{"formula": "wurtzite aluminum arsenide", "xc": "PBEsol", "average volume per atom [Å³ per atom]": 22.9, "experimental value": "AlAs (F-43m): volume 22.67 Å³/atom (diffraction)"}
{"formula": "Nb3W3C5", "sg": "Cm", "xc": "r2SCAN", "calculated band gap [eV]": 0.00}
{"formula": "trigonal Ge3SSeTe", "sg": "P3m1, #156", "case": "neutral vacancy on the selenium sublattice, calculated in a cell of 24 atoms", "xc": "PBEsol", "average outward movement of the atoms coordinating the defect site [angstrom]": -0.216, "maximum change in position of a host atom [angstrom]": 0.741}
{"formula": "hexagonal molybdenum mononitride (MoN)", "sg": "P63/mmc, #194", "case": "(11-20) face, 5.7 Å thick", "xc": "PBE", "surface formation energy [J m⁻²]": 2.20}
{"formula": "monoclinic TiPdSi2", "sg": "P21/m, #11", "case": "(010) face, 7.1 Å thick", "xc": "LDA", "remark": "doubtful: it includes the strain energy of another functional's geometry", "surface formation energy [J m⁻²]": 1.78}
{"formula": "Sn4Ge7Si", "sg": "P3m1", "case": "neutral Sn-on-Ge antisite (site 1 of 7), 36-atom cell, from the pure elements", "xc": "r2SCAN", "remark": "doubtful: it includes the strain energy of another functional's geometry", "ΔE_f [eV]": 0.51}
{"formula": "rhombohedral MoSeTe", "sg": "R3m, #160", "case": "two-dimensional structure, 3-layer", "xc": "HSE06@PBE", "remark": "doubtful", "ionization potential (IP) [eV]": 5.46}
{"formula": "tetragonal Ca2CuO2Br2", "sg": "I4/mmm, #139", "case": "two-dimensional structure, 3-layer", "xc": "r2SCAN+D3(BJ)", "density of states within about 0.2 eV of the Fermi energy [states/eV per atom]": 0.117}